Task: estimate the DFT-HSE06 result for Zn₃S₂Te [I4̄m2, #119].
Answer: atomic volume 22.7 Å3/atom

Q: What does r2SCAN+SOC give for PdCd₃ intermetallic [Fmmm, #69]?
A: The atomic volume is 18.5 Å3/atom.

Q: What does DFT (LDA) give for Cs₂PoBrCl₅ [I4mm, #107]?
A: The atomic volume is 30.3 Å3/atom.

Task: estimate the DFT-r2SCAN result for NbRh3Cd2 [P4/mmm].
Answer: atomic volume 16.2 Å3/atom

Q: What does DFT-PBEsol give for Ta₂Si₃C₅ [P3m1, #156] (-1.5% axial strain in the [0001] direction)?
A: The atomic volume is 11.7 Å3/atom.

Task: estimate the rVV10 result for HfPt₄Se₉Te [P3m1, #156] (+1.6% equibiaxial strain in (0001)).
Answer: atomic volume 23.4 Å3/atom

Q: What does SOGGA11-X give for ordered HgS₀.₅Te₀.₅ [P4̄m2, #115] (+2% equibiaxial strain in (001))?
A: The atomic volume is 31.7 Å3/atom.

Task: estimate the DFT-r2SCAN result for Mn₃AgAs (manganese silver arsenide) [P4̄m2, #115].
Answer: atomic volume 21.0 Å3/atom

Task: estimate the rev-vdW-DF2 result for ZrSe2Cl2 [C2/m].
Answer: atomic volume 24.8 Å3/atom

Q: What does PET-MAD-S 1.6 (machine-learned potential) give for MgBe₄SSe₄ [I4̄m2, #119]?
A: The atomic volume is 18.2 Å3/atom.

Measurements on PdTe2 (P-3m1) find a volume of 23.90 Å³/atom (113 K, diffraction).
Q: What does MACE-MPA-0 (machine-learned potential) give for palladium ditelluride [Pnnm, #58]?
A: The atomic volume is 26.2 Å3/atom.

Task: estimate the PET-MAD-S 1.6 (machine-learned potential) result for TiGeO₄ [Cmmm, #65] (+0.75% axial strain in the [001] direction).
Answer: atomic volume 9.9 Å3/atom

Task: estimate the TM result for TiNiCuSi₂ (titanium nickel copper silicide) [I4̄m2, #119].
Answer: atomic volume 12.9 Å3/atom

When unstrained Na (Im-3m) is measured, the volume is 37.98 Å³/atom (78 K, diffraction).
Task: estimate the MACE-MPA-0 (machine-learned potential) result for body-centered cubic elemental sodium (-1.5% equibiaxial strain in (111)).
Answer: atomic volume 35.8 Å3/atom

Q: What does r2SCAN+rVV10+SOC give for SrGa₃Al intermetallic [I4mm, #107]?
A: The atomic volume is 21.0 Å3/atom.

Task: estimate the MACE-MPA-0 (machine-learned potential) result for TiNiCu intermetallic [I4mm, #107].
Answer: atomic volume 13.1 Å3/atom

Q: What does vdW-DF give for Ag₂CaPbBr₆ (silver calcium lead bromide) [R3, #146]?
A: The atomic volume is 33.9 Å3/atom.

Q: What does DFT-r2SCAN give for NaIn₂BiI₆ (sodium indium bismuth iodide) [R3, #146]?
A: The atomic volume is 44.1 Å3/atom.

Q: What does MACE-MPA-0 (machine-learned potential) give for ZrTaNb₂N₄ (zirconium tantalum niobium nitride) [P3m1, #156]?
A: The atomic volume is 11.1 Å3/atom.

Q: What does bond-order (force field) give for ordered Cd₀.₂₅Zn₀.₇₅Te [R3m, #160] (+4.5% axial strain in the [112̄0] direction)?
A: The atomic volume is 29.3 Å3/atom.

Task: estimate the r2SCAN+rVV10 result for ZrSn₃S₇Se [P3m1, #156].
Answer: atomic volume 23.4 Å3/atom

Task: estimate the optPBE-vdW result for LiZn2GaAl [F222].
Answer: atomic volume 18.2 Å3/atom

Task: estimate the DFT-r2SCAN result for Y₂ZnIn intermetallic [P4/mmm, #123] (-2.4% axial strain in the [001] direction).
Answer: atomic volume 24.3 Å3/atom

Q: What does DFT-PBEsol give for ordered In₀.₄Ga₀.₆N [R3m, #160]?
A: The atomic volume is 13.0 Å3/atom.

Q: What does MACE-MPA-0 (machine-learned potential) give for Ta₅TiC₃ (tantalum titanium carbide) [P3m1, #156]?
A: The atomic volume is 13.7 Å3/atom.

Task: estimate the DFT-r2SCAN result for Ag₂In intermetallic [Cmcm, #63].
Answer: atomic volume 18.9 Å3/atom

Q: What does PBEsol+U give for CaY₂GeO₆ [R3̄, #148]?
A: The atomic volume is 12.6 Å3/atom.

Q: What does DFT-HSE06 give for TaCoRh2 [P4/mmm]?
A: The atomic volume is 13.4 Å3/atom.

Q: What does PET-OMat-S (machine-learned potential) give for TiW₃CN₃ [Pmm2, #25]?
A: The atomic volume is 10.2 Å3/atom.

Q: What does DFT-PBEsol give for ordered Ta₀.₅Nb₂.₅Ru [I4/mmm, #139]?
A: The atomic volume is 16.5 Å3/atom.

Q: What does DFT-r2SCAN give for V₃Nb₅ intermetallic [P4/mmm, #123]?
A: The atomic volume is 16.3 Å3/atom.

Task: estimate the MACE-MPA-0 (machine-learned potential) result for PtNiGe₂Si₂ [R3̄m, #166] (+2.4% axial strain in the [0001] direction).
Answer: atomic volume 16.4 Å3/atom